{"formula": "PbSrRu2O6", "sg": "Imm2, #44", "xc": "SevenNet-l3i5 (machine-learned potential)", "bulk modulus [GPa]": 167}
{"formula": "Sn3PbS2Se2", "case": "isolated sheet, -0.75% biaxial strain in its plane", "xc": "optB88-vdW", "remark": "doubtful", "ionization energy [eV]": 4.47}
{"formula": "NaLi7O4", "sg": "Cm, #8", "case": "+0.5% biaxial strain in the (010) plane", "xc": "SevenNet-l3i5+D3(BJ) (machine-learned potential)", "energy relative to the unstrained cell [meV/atom]": 0.199, "mean in-plane stress, positive in tension [GPa]": 0.730}
{"formula": "Sr3HfZrO7", "sg": "I4mm, #107", "xc": "DFT-PBEsol", "lattice constant a [Å]": 4.105, "lattice constant c [Å]": 20.82, "density [g/cm³]": 6.101, "mean distance to the nearest neighbour [Å]": 2.182}
{"formula": "ScGe2SbTe5", "sg": "P3m1", "case": "+1% uniaxial strain along [11-20], other dimensions held", "xc": "rev-vdW-DF2", "mean distance to the nearest neighbour [Å]": 2.929, "shortest distance from Sc to its first shell of neighbours [Å]": 2.887, "longest distance from Sc to its first shell of neighbours [Å]": 3.032}
{"formula": "B2 nickel monoaluminide", "xc": "DFT-PBE", "elastic constant C44 [GPa]": 117.7, "Poisson's ratio (Hill average)": 0.307, "longitudinal speed of sound in a polycrystal [km/s]": 6.601, "transverse speed of sound in a polycrystal [km/s]": 3.482, "elastic Debye temperature [K]": 504.3, "observed": "C44 = 112.1 GPa (B2), Poisson's ratio = 0.313 (polycrystal, 295 K)"}
{"formula": "Sn3Si3C4Ge2", "sg": "P3m1, #156", "case": "at 5 GPa", "xc": "DFT-PBE", "volume [Å³/atom]": 15.9}
{"formula": "cubic disilver oxide", "xc": "DFT-r2SCAN", "calculated band gap [eV]": 0.24, "observed": "band gap = 1.2 eV (approximate value)"}
{"formula": "calcium digermanide", "sg": "P-3m1, #164", "xc": "DFT-PBE", "remark": "doubtful", "shear modulus (Hill average) [GPa]": 22.84, "Young's modulus (Hill average) [GPa]": 59.47, "Poisson's ratio (Hill average)": 0.302, "longitudinal speed of sound in a polycrystal [km/s]": 4.302, "transverse speed of sound in a polycrystal [km/s]": 2.292, "elastic Debye temperature [K]": 265.8}
{"formula": "GaAl6N7", "sg": "R3m, #160", "case": "-1.5% biaxial strain in the (0001) plane", "xc": "DFT-PBEsol", "lattice constant a [Å]": 3.061, "lattice constant c [Å]": 53.59, "density [g/cm³]": 3.776, "mean distance to the nearest neighbour [Å]": 1.883, "shortest distance from Ga to its first shell of neighbours [Å]": 1.907, "longest distance from Ga to its first shell of neighbours [Å]": 1.947}
{"formula": "HgSiN2", "sg": "P3m1, #156", "case": "+2.4% biaxial strain in the (11-20) plane", "xc": "DFT-PBE", "mean in-plane stress, positive in tension [GPa]": 5.848}
{"formula": "Sm3Mn4Si4", "sg": "Immm", "xc": "DFT-PBE", "volume [Å³/atom]": 17.8}
{"formula": "CuAlAsCl", "sg": "R3m, #160", "case": "-1.2% biaxial strain in the (0001) plane", "xc": "vdW-DF-cx", "hole mass (harmonic mean over directions) [m_e]": 0.349, "energy relative to the unstrained cell [meV/atom]": 2.122, "mean in-plane stress, positive in tension [GPa]": -1.410}
{"formula": "LaLuO2S", "sg": "P3m1, #156", "case": "+1.5% biaxial strain in the (0001) plane", "xc": "DFT-PBE", "energy relative to the unstrained cell [meV/atom]": 3.921, "mean in-plane stress, positive in tension [GPa]": 1.943}
{"formula": "WO3", "sg": "Pm-3m", "case": "+2.4% uniaxial strain along [111]", "xc": "DFT-PBEsol", "lowest optical phonon at the zone centre (negative if imaginary) [cm⁻¹]": -272.5}
{"formula": "B2NP", "sg": "P-4m2", "xc": "GFN1-xTB (tight binding)", "remark": "without LO-TO splitting", "top optical phonon [cm-1]": 909}
{"formula": "AlBNP", "sg": "P3m1, #156", "xc": "rev-vdW-DF2", "density of states within about 0.2 eV of the Fermi level [states/eV per atom]": 0.204}
{"formula": "Ni2PdIn3", "sg": "Cmmm, #65", "xc": "DFT-r2SCAN", "density of states within about 0.2 eV of the Fermi level [states/eV per atom]": 0.465}
{"formula": "PdPtSTe", "sg": "Pmm2, #25", "xc": "DFT-PBEsol", "lattice constant a [Å]": 3.695, "lattice constant b [Å]": 3.705, "lattice constant c [Å]": 6.448, "density [g/cm³]": 8.678, "mean distance to the nearest neighbour [Å]": 2.408}
{"formula": "WMo6C7", "sg": "P-6m2, #187", "xc": "TPSS", "density of states within about 0.4 eV of the Fermi level [states/eV per atom]": 0.213}
{"formula": "mercury dibromide", "sg": "P42/nmc, #137", "xc": "GW (G₀W₀@PBE)", "calculated smallest direct gap [eV]": 2.357, "observed": "HgBr2 (Cmc21): band gap = 3.5 eV (end member of Hg(BrxI1-x)2)"}
{"formula": "TaMo2ReS8", "sg": "P2/m, #10", "xc": "DFT (LDA)", "remark": "doubtful: it includes the strain energy of another functional's geometry", "energy of formation [eV/atom]": -0.81}
{"formula": "HfNb2CN2", "sg": "P-3m1, #164", "xc": "MACE-MPA-0 (machine-learned potential)", "lowest optical phonon at the zone centre (negative if imaginary) [cm⁻¹]": 76.70}
{"formula": "Sn2SeTe", "sg": "Cm, #8", "case": "+1.5% uniaxial strain along [001]", "xc": "DFT-PBEsol", "lattice constant a [Å]": 13.57, "lattice constant b [Å]": 6.129, "lattice constant c [Å]": 8.774, "density [g/cm³]": 6.406, "mean distance to the nearest neighbour [Å]": 2.994, "shortest distance from Te to its first shell of neighbours [Å]": 3.066}
{"formula": "InAl5P6", "sg": "Cm, #8", "case": "on the lattice of GaAl5P6", "xc": "HSE06@PBE", "calculated band gap [eV]": 2.49}
{"formula": "KZnP", "sg": "P63/mmc, #194", "case": "+2% biaxial strain in the (0001) plane, other dimensions held", "xc": "DFT-r2SCAN", "remark": "without LO-TO splitting", "top optical phonon [cm-1]": 296}
{"formula": "zinc-blende gallium mononitride", "case": "+3% biaxial strain in the (110) plane, other dimensions held", "xc": "rev-vdW-DF2", "hole mass (harmonic mean over directions) [m_e]": 0.245, "energy relative to the unstrained cell [meV/atom]": 26.59, "mean in-plane stress, positive in tension [GPa]": 11.21, "observed": "unstrained GaN (P63mc): hole mass = 0.6 m_e (density-of-states)"}
{"formula": "InAlS3", "sg": "R32", "xc": "DFT-PBE", "density [g/cm³]": 3.927, "mean distance to the nearest neighbour [Å]": 2.473, "lattice constant a [Å]": 6.386, "lattice constant c [Å]": 17.09, "mean distance from the S site to its first shell of neighbours [Å]": 2.493}
{"formula": "Na2Mn2AsSb", "sg": "P4mm, #99", "case": "-0.75% biaxial strain in the (001) plane", "xc": "DFT-PBEsol", "volume [Å³/atom]": 20.7}
{"formula": "SrIn2P2", "sg": "P63/mmc", "case": "+3% uniaxial strain along [0001], other dimensions held", "xc": "DFT-PBEsol", "hole mass (harmonic mean over directions) [m_e]": 0.080, "energy relative to the unstrained cell [meV/atom]": 7.257, "uniaxial stress, positive in tension [GPa]": 3.004}
{"formula": "lutetium orthotantalate", "sg": "Cmmm, #65", "xc": "DFT-PBEsol", "remark": "doubtful", "mean electron mass [m_e]": 0.88}
{"formula": "A15 Nb3Pt", "sg": "Pm-3n", "case": "+2% uniaxial strain along [110]", "xc": "PET-OMat-S (machine-learned potential)", "volume [Å³/atom]": 17.7, "observed": "unstrained Nb3Pt (Pm-3n): volume = 17.13 Å³/atom (diffraction)"}